Calculated properties

| Crystal | Symmetry | System | Functional | Remark | Result | measured |
|---|---|---|---|---|---|---|
| ordered In0.75Al0.25P0.75Sb0.25 | Amm2, No. 38 | - | PET-MAD-S 1.6 (machine-learned potential) | - | Debye temperature from elastic constants 278.1 K | - |
| Ga2AlSbAs2 | Imm2, No. 44 | - | MACE-MPA-0 (machine-learned potential) | without LO-TO splitting | ω_max(Γ) 316 1/cm | - |
| WVSSe3 | - | two-dimensional (2D) nanosheet | PBEsol | - | formation energy -0.69 eV per atom | - |
| LaMnFeGe2 | I-4m2, No. 119 | ε_[110] = +3%, uniaxial | MACE-MPA-0 (machine-learned potential) | - | strain energy 4.628 meV per atom; stress along the uniaxial loading direction (positive for tension) 2.557 GPa | - |
| WNbS3Te | P3m1, No. 156 | - | PBE+D3(BJ) | - | nearest-neighbor distance averaged over all atoms 2.493 Å; unit-cell parameter a 3.252 Å | - |
| SrTiO3 | P63/mmc, No. 194 | - | PBEsol0 | doubtful: differences from other cells or methods may come from unequal k-meshes, smearings or other settings | calculated min. direct gap 4.028 eV | SrTiO3 (cubic perovskite, Pm-3m): smallest direct gap 3.75 eV |
| Ba2ZrGeO6 | Amm2, No. 38 | - | optB86b-vdW | doubtful: it includes the strain energy of another functional's geometry | formation energy -2.98 eV per atom | - |
| GaNbO4 | P21/c, No. 14 | - | PBE | doubtful | me* 1.21 m₀ | - |
| ordered Zr0.5Ti0.5O2 | Pmma, No. 51 | (001) biaxial strain, ε = -4.5% | HSE06 | - | calculated E_gap 4.07 eV | unstrained Zr0.5Ti0.5O2 (alloy, Pbcn): band gap 3.65 eV (diffuse reflectance at room temperature) |
| Ni6SiGe2 | P-6 | - | PET-OMat-S (machine-learned potential) | - | softest optical mode frequency at q = 0 (negative if unstable) 88.97 1/cm | - |
| GaBN2 | P3m1, No. 156 | - | mBJ | - | hole eff. mass (directional harmonic avg.) 0.797 m₀ | - |
| BiPb2NbO6 | P4/mmm, No. 123 | - | MACE-MPA-0 (machine-learned potential) | - | atomic volume 15.7 A^3/atom | - |
| ordered ReS0.75SeTe0.25 | Pm, No. 6 | - | rev-vdW-DF2 | - | formation energy -0.25 eV per atom | - |
| ordered W0.5Mo0.5S2 | P-6m2, No. 187 | - | PBE+rVV10L | - | atomic volume 18.3 A^3/atom | - |
| La2Ti2O7 | Cmc21 | -0.5% biaxial strain in the (010) plane | SevenNet-l3i5+D3(BJ) (machine-learned potential) | - | strain energy 0.665 meV per atom; half-trace of the in-plane stress tensor (compression negative) -1.710 GPa | - |
| Mn2NiSi | F-43m, No. 216 | in the unit cell of Mn2RuSi | r2SCAN | - | net magnetization 2.02 Bohr magnetons per atom | - |
| Ta3V3B8 | Cm, No. 8 | (001) biaxial strain, ε = -3.6% | PBEsol | - | N(E) within ~0.4 eV of EF 0.346 states/eV per atom; strain energy 52.55 meV per atom; half-trace of the in-plane stress tensor (compression negative) -25.86 GPa | - |
| Ba2TiNbO6 | Fm-3m, No. 225 | - | r2SCAN | doubtful: it includes the strain energy of another functional's geometry | formation energy -3.30 eV per atom | - |
| VN | Fm-3m, No. 225 | - | PBEsol | - | atomic volume 8.4 A^3/atom | volume 8.82 Å³/atom (293 K, diffraction) |
| ordered InP0.6As0.4 | Cm, No. 8 | ε_[010] = -2.4%, uniaxial | PET-OMAD-S (machine-learned potential) | - | atomic volume 26.2 A^3/atom | - |
| GePb2C2 | R3m, No. 160 | - | rVV10 | - | atomic volume 22.5 A^3/atom | - |
| AlB3N4 | Imm2 | at 1 GPa | r2SCAN | - | calculated min. direct gap 3.274 eV | - |
| MoSeTe | R3m | +1.5% shear strain between [1-100] and [0001] | PBE0@PBE | - | calculated min. direct gap 2.579 eV | - |
| CdI2-type VTe2 | - | - | PBE+rVV10L | - | net magnetization 0.23 Bohr magnetons per atom | - |
| Na8Ti3SnO12 | C2, No. 5 | at p = 8 GPa | HSE03 | - | calculated min. direct gap 4.646 eV | - |
| Ga4B3P7 | Cm | +1.5% uniaxial strain along [001] | PBE | - | atomic volume 16.6 A^3/atom | - |
| TiNbN2 | C2/m, No. 12 | - | LDA | - | N(E) within ~0.4 eV of EF 0.420 states/eV per atom | - |
| Ir3VO8 | Cmmm | on the lattice of Nb3VO8 | vdW-DF-C09 | - | calculated E_gap 0.00 eV | - |
| HfSnSi2O8 | Immm | - | PBE | - | formation energy -2.39 eV per atom | - |
| ordered Sn0.25Ge0.25Si0.5O2 | C2, No. 5 | - | PW91 | - | atomic volume 15.0 A^3/atom | - |
| MoSiC2 | P3m1, No. 156 | (10-10) biaxial strain, ε = +1% | PBEsol | without LO-TO splitting | ω_max(Γ) 770 1/cm | - |
| ordered ScSbSe0.5Te2.5 | R3m, No. 160 | - | SevenNet-0+D3(BJ) (machine-learned potential) | - | softest optical mode frequency at q = 0 (negative if unstable) 15.54 1/cm | - |